Q: What does r2SCAN+U give for HfTiF6 (Fm-3m)?
A: The mass density is 4.03 g/cm^3.

Task: estimate the DFT (r2SCAN) result for triclinic RbNdTa₂O₆ (#1).
Answer: ΔH_f -2.98 eV per atom

Q: What does LAK give for Nowotny–Juza LiZnP?
A: The ΔH_f is -0.67 eV per atom.

Task: estimate the HSE06+D3 result for MoOBr2 (C2/c).
Answer: atomic volume 24.6 A^3/atom

Task: estimate the r2SCAN+rVV10 result for FeTiAsSe2 (P2/m).
Answer: maximum magnetic moment on an individual atom 3.08 μ_B, magnetic polarization J 0.13 T and Fermi-level spin polarization magnitude 17 %

Task: estimate the r2SCAN+rVV10 result for trigonal Sn₂GeAs₄ (#156).
Answer: net magnetization 0.00 μB/atom

Q: What does DFT (r2SCAN) give for monoclinic Hg₂ZnSe₂Br₂ (#5)?
A: The ΔH_f is -0.57 eV per atom.

Task: estimate the DFT (r2SCAN) result for monoclinic Cs₂SrSnI₆ (#14).
Answer: ΔH_f -1.48 eV per atom

Q: What does DFT (r2SCAN) give for tetragonal CuBeO₂(101) (#131) (remark: may be polar)?
A: The E_surf is 1.37 J/m².

Task: estimate the DFT (r2SCAN) result for cubic ordered Sr₀.₅Ca₀.₅O (#227).
Answer: net magnetization 0.00 μB/atom

Q: What does r2SCAN+rVV10 give for Cu4SnTe4 (P-3m1)?
A: The atomic volume is 24.0 A^3/atom.

Task: estimate the DFT-PBEsol result for Fe2BNS2 (Pma2).
Answer: computed VBM–CBM gap 0.00 eV

Q: What does PBEsol+DMFT at 600 K give for triclinic Fe₉O₁₄ (#2) (double counting: following, bands: pbesol, kelvin: 600)?
A: The relative spectral weight of the magnetic ions at the poorer edge of that gap is 7 %.

Q: What does r2SCAN+U+rVV10 give for CuFeSc2O5 (P-6m2)?
A: The magnetisation μ₀M with spins free to rotate is 0.00 T and the net magnetization per magnetic atom after relaxation of the spin directions is 0.00 μ_B.

Q: What does hybrid DFT (HSE06) give for orthorhombic Cs₂KOsO₆ (#42)?
A: The atomic volume is 19.1 A^3/atom.

Q: What does DFT (r2SCAN) give for rhombohedral Fe₇CoRh₆(11-20) (#148)?
A: The workfunction is 4.40 eV.

Q: What does r2SCAN+rVV10 give for rhombohedral BiZn₂Mn₂GaTe₄ (#160)?
A: The maximum magnetic moment on an individual atom is 4.33 μ_B, the magnetic polarization J is 0.00 T and the magnetic energy difference ΔE = E_other − E_FM (lowest-energy other order) is -91 meV per magnetic atom.

Task: estimate the PBEsol+DMFT at 600 K with a fixed double counting, paramagnetic result for Fe3Al2Si4 (Cmcm).
Answer: DMFT spectral gap in the paramagnetic state 0.0 eV, mass enhancement m*/m from DFT+DMFT 1.26, electronic specific heat coefficient γ per formula unit from dynamical mean-field theory 8.4 mJ/(mol K²), max. local √⟨m_z²⟩ (DMFT) 1.62 μ_B and maximum persistent local magnetic moment along one axis in the paramagnetic state (DMFT) 0.13 μ_B

Q: What does DFT (r2SCAN) give for Au2TiSi (Pmmn)?
A: The net magnetization is 0.00 μB/atom.

Task: estimate the DFT (r2SCAN) result for La2HfO4 (Cmce).
Answer: net magnetization 0.00 μB/atom

Q: What does DFT (r2SCAN) give for rhombohedral FeCr₃TiTe₆(10-11) (#146)?
A: The E_surf is 0.53 J/m².

Task: estimate the DFT (r2SCAN) result for orthorhombic Ca₂RuSbO₇ (#74).
Answer: shear modulus 95 GPa and elastic modulus 237 GPa

Task: estimate the DFT (r2SCAN) result for hexagonal TaFe₃Ru₄ (#187).
Answer: shear modulus 83 GPa and elastic modulus 221 GPa

Q: What does DFT (r2SCAN) give for orthorhombic BaZnPtTe₃ (#62)?
A: The mass density is 6.55 g/cm^3, the decomposition energy (negative if stable) is 133 meV per atom and the cohesive energy E_c is 3.58 eV per atom.

Q: What does r2SCAN+rVV10 give for sinhalite (MgAlBO₄)?
A: The B_0 is 184 GPa.

Q: What does hybrid DFT (HSE06) give for monoclinic Cs₃Au₃Bi₂ (#12)?
A: The computed VBM–CBM gap is 1.23 eV.

Task: estimate the DFT (r2SCAN) result for orthorhombic FeB (#63).
Answer: B_0 256 GPa
In the lab, FeB (Pnma) shows a bulk modulus of 248 GPa (powder, X-ray diffraction in a diamond anvil cell to 24 GPa).

Task: estimate the DFT-PBEsol result for Fe3CuAl2 (Amm2).
Answer: ΔH_f -0.16 eV per atom

Q: What does DFT (r2SCAN) give for ScCo2Pt (P4mm) (remark: the magnetic order is undecided)?
A: The net magnetization is 0.89 μB/atom.

Q: What does DFT (r2SCAN) give for tetragonal PbTi₁₃N₁₃ (#129)?
A: The atomic volume is 10.7 A^3/atom.

Task: estimate the r2SCAN+rVV10 result for triclinic TiRuTeO₇ (#2).
Answer: mass density 5.98 g/cm^3, decomposition energy (negative if stable) 8 meV per atom and cohesive energy E_c 5.19 eV per atom

Task: estimate the r2SCAN+U result for rhombohedral CoPtGa₂O₆ (#166).
Answer: atomic volume 10.8 A^3/atom